| formula | symmetry | measured | theory | largest spin moment on one atom [μB] |
|---|---|---|---|---|
| tetragonal Sr2FeO3Cl | P4/nmm | ordered moment = 3.929 μB (for Fe, 4 K, neutron powder diffraction) | DFT-HSE06 | 4.156 |